Computed values

Formula; Space group; System; Method; Remark; Result; lab value
trigonal Sr3In3Ge2TaO14; P321, no. 150; -; HSE06; -; formation energy per atom -2.29 eV per atom; -
CoAl3; P63/mmc; -; HSE06; -; V/N 13.6 Å^3/atom; -
tetragonal In4GaP5; I-4, no. 82; -; r²SCAN; -; harmonic mean of the directional hole effective masses 0.182 m0; -
tetragonal Pt2CuGa; P4/mmm, no. 123; -; LDA; doubtful; Fermi velocity averaged over the Fermi surface 5.336 10⁵ m/s; -
monoclinic Pb2Hf2ZrO8; C2/m, no. 12; under 5 GPa; HSE06; -; theoretical energy band gap 4.49 eV; -
tetragonal WNi7; I4/mmm, no. 139; -; EAM (force field); -; "C44 131.9 GPa; Poisson's ratio νH in the Hill approximation 0.353; aggregate compressional wave velocity VP 5.075 km/s; transverse elastic wave velocity in the polycrystal 2.417 km/s; θD^el 360.7 K"; -
trigonal Mo3MnGa2C2; P3m1, no. 156; -; r²SCAN; -; formation energy per atom -0.16 eV per atom; -
SrCdO2; P4/mmm; -; PBEsol; -; "C33 216.1 GPa; C44 53.95 GPa; Poisson's ratio νH in the Hill approximation 0.275; aggregate compressional wave velocity VP 5.430 km/s; transverse elastic wave velocity in the polycrystal 3.024 km/s; θD^el 406.9 K"; -
tetragonal Ba4CdO5; I4/m, no. 87; lattice parameters set to Ba4SrO5 values; rSCAN; -; effective mass of electrons 0.41 m0; -
HfZr6In; Amm2; -0.8% uniaxial strain along [001]; r²SCAN; -; "largest Zr–ligand distance in the first coordination shell 3.284 Å; strain averaged over the two transverse directions 0.260 %"; -
tetragonal Ca2TaO4; I4/mmm, no. 139; lattice parameters set to Sr2TaO4 values; r²SCAN; -; density of states N(E) averaged over approximately EF ± 0.2 eV 0.425 states/eV per atom; -
trigonal In5GaP3Sb3; P3m1, no. 156; -; r²SCAN; -; theoretical energy band gap 0.00 eV; -
monoclinic Si3GeC6; Cm, no. 8; -; PBEsol; -; median optical transition energy 6.731 eV; -
tetragonal NbCo3Si5; I-4m2, no. 119; -; PET-OMat-S (machine-learned potential); without LO-TO splitting; top zone-centre optical mode 380 cm⁻¹; -
K2PdS2; Immm; -; RS-DDH; -; theoretical minimum direct energy gap 3.095 eV; -
hexagonal V2CrN; P6_3/mmc, no. 194; -; HSE06; -; theoretical energy band gap 0.00 eV; -
tetragonal UPd2Si2; I4/mmm, no. 139; -; rVV10; doubtful: it includes the strain energy of another functional's geometry; formation energy per atom -0.57 eV per atom; -
rhombohedral Ti4Ir2Co; R-3m, no. 166; -; LDA; -; "density of states N(E) averaged over approximately EF ± 0.2 eV 1.007 states/eV per atom; highest spin moment of any atom 0.001 μ_B"; -
cubic V2WFe; Fm-3m, no. 225; -; HSE06; without LO-TO splitting; top zone-centre optical mode 272 cm⁻¹; -
monoclinic SnZrSe2Te2; Cm, no. 8; -; HSE06+D3(BJ); -; theoretical energy band gap 0.00 eV; -
monoclinic BaCaCu8Sb4; C2/m, no. 12; -; PBEsol; -; formation energy per atom -0.22 eV per atom; -
monoclinic TaNO2F6; C2/m, no. 12; -; r²SCAN+D3(BJ); doubtful; V/N 13.3 Å^3/atom; -
orthorhombic SiSe2; Ibam; -; r²SCAN+D3(BJ); without LO-TO splitting; top zone-centre optical mode 508 cm⁻¹; highest zone-centre phonon = 515 cm⁻¹ (bulk chain structure of edge-sharing tetrahedra, Raman)
orthorhombic Ba2Lu2O5; Ima2, no. 46; biaxially strained by +1.5% in the (100) plane; HSE06; -; theoretical energy band gap 3.90 eV; -
cubic TaRuCoGa; F-43m, no. 216; -; OFR2; -; V/N 13.7 Å^3/atom; -
cubic Sn3P4; P-43m, no. 215; biaxially strained by +1.6% in the (111) plane; vdW-DF3-opt2; -; theoretical energy band gap 0.71 eV; -
monoclinic Cu2Sn2Te3; P2_1/c, no. 14; under 2 GPa; TM; -; density of states N(E) averaged over approximately EF ± 0.4 eV 0.306 states/eV per atom; -
hR24-tungsten triboride; -; -; PET-OMat-S (machine-learned potential); -; V/N 9.2 Å^3/atom; -
Ag3AuSb4Te4; P-1; P-1 order with 50% unlike pairs; HSE06; doubtful: it includes the strain energy of another functional's geometry; formation energy per atom -0.03 eV per atom; -
CdFe2O4; Imma; -; PBEsol; -; "Hill-averaged shear modulus GH 52.53 GPa; E_Hill 142.3 GPa; highest spin moment of any atom 3.552 μ_B; Poisson's ratio νH in the Hill approximation 0.355; aggregate compressional wave velocity VP 6.220 km/s; transverse elastic wave velocity in the polycrystal 2.950 km/s"; -
monoclinic Mn2Ir; C2/m, no. 12; -; r²SCAN; -; density of states N(E) averaged over approximately EF ± 0.2 eV 0.961 states/eV per atom; -
hexagonal ScFe3B2; P6/mmm, no. 191; -; PBEsol; -; lowest Γ-point phonon frequency excluding acoustic modes (imaginary reported as negative) 135.7 cm⁻¹; -